DFT results

[HSE06] ilmenite-type CaPbO3 (R-3) (remark: without LO-TO splitting): highest Γ-point phonon frequency = 572 1/cm
[PBEsol] SrCa5Se6 (C2/m): frequency of the lowest Γ-point optical mode (negative values denote imaginary frequencies) = 97.77 1/cm, ⟨ε∞⟩ = 5.766, isotropic average of the lattice thermal conductivity tensor at 300 K = 7.754 W m-1 K-1, lattice thermal conductivity (κxx + κyy + κzz)/3 at 300 K with one isotope per element = 8.082 W m-1 K-1, n_avg (long-wavelength limit, mean over directions) = 2.401
[HSE06] MnPbAl2 (I4/mmm), using the MnGaAl2 cell parameters: magnetic moment = 0.88 μB per atom
[evGW0@r2SCAN] Sc3TaO7 (C2221): theoretical direct band gap = 5.616 eV
[WC] Li7TaO6 (R3), -1.2% [0001] uniaxial strain: mean atomic volume = 9.3 Å³/atom
[PBEsol] BiInSb2S6 (Imm2): DOS near EF (about ±0.2 eV) = 0.401 states/eV per atom
[PBEsol] Ag2CdSiTe4 (I-42m): compression modulus = 48 GPa
[HSE06] HfCu2 (P6/mmm) (remark: without LO-TO splitting): highest Γ-point phonon frequency = 226 1/cm
[HSE06] CuHg2AlS4 (I-4): theoretical energy band gap = 1.38 eV
[HSE06+D3] gamma-GaSe (R3m), +1.6% uniaxial strain along [11-20]: theoretical direct band gap = 1.752 eV, energy relative to the unstrained structure = 1.597 meV/atom, σ (uniaxial, tension positive) = 1.385 GPa [measured: unstrained GaSe (R3m): band gap 2.0 eV]
[PET-OMat-S (machine-learned potential)] Ba2CoSbO6 (Fm-3m) (remark: not the ground state): frequency of the lowest Γ-point optical mode (negative values denote imaginary frequencies) = 121.5 1/cm
[HSE06] InSb2O4Br (P4/mmm): enthalpy of formation = -1.32 eV/atom
[PBEsol] Ca2Au4ZnGaIn2 (C222): enthalpy of formation = -0.49 eV/atom
[HSE06] wurtzite MgSe, -1.5% (10-10) biaxial strain: theoretical direct band gap = 3.618 eV, energy relative to the unstrained structure = 2.592 meV/atom, avg. in-plane stress (+ = tension) = -1.047 GPa [measured: unstrained MgSe (zincblende, F-43m): band gap 4.0 eV]
[GLLB-SC] Ba4Bi2O (I4mm): theoretical energy band gap = 1.59 eV
[PBEsol] NbPtPd4 (P2/m): DOS near EF (about ±0.4 eV) = 0.705 states/eV per atom
[r2SCAN+SOC] CdTiN2 (R-3m): enthalpy of formation = -0.75 eV/atom
[HISS] Sn3TaC (Pm-3m): DOS near EF (about ±0.2 eV) = 0.487 states/eV per atom, Hill-averaged shear modulus GH = 21.06 GPa, modulus of elasticity (Hill average) = 59.35 GPa, C11 = 150.7 GPa, C12 = 88.06 GPa, C44 = 16.06 GPa
[DD-r2SCANH] InGa2AlP4 (P-42m), +1% (001) biaxial strain: theoretical direct band gap = 2.119 eV
[r2SCAN] chalcopyrite CdSnAs2, -0.5% (100) biaxial strain: frequency of the lowest Γ-point optical mode (negative values denote imaginary frequencies) = 43.71 1/cm
[HISS] SnHfS2Se2 (C2), on the lattice of SnPtS2Se2: theoretical energy band gap = 0.00 eV
[MACE-MPA-0 (machine-learned potential)] KRhTe2 (P-3m1): C44 = 15.82 GPa, ν (Hill average) = 0.320, longitudinal sound speed in the polycrystalline material = 3.457 km s⁻¹, transverse elastic wave velocity in the polycrystal = 1.777 km s⁻¹, elastic Debye temperature θD = 192.2 K
[HSE06] HfZr3Zn4 (Im-3m) (remark: without LO-TO splitting): highest Γ-point phonon frequency = 256 1/cm
[HSE06] W2SO5 (P4mm): mean atomic volume = 19.2 Å³/atom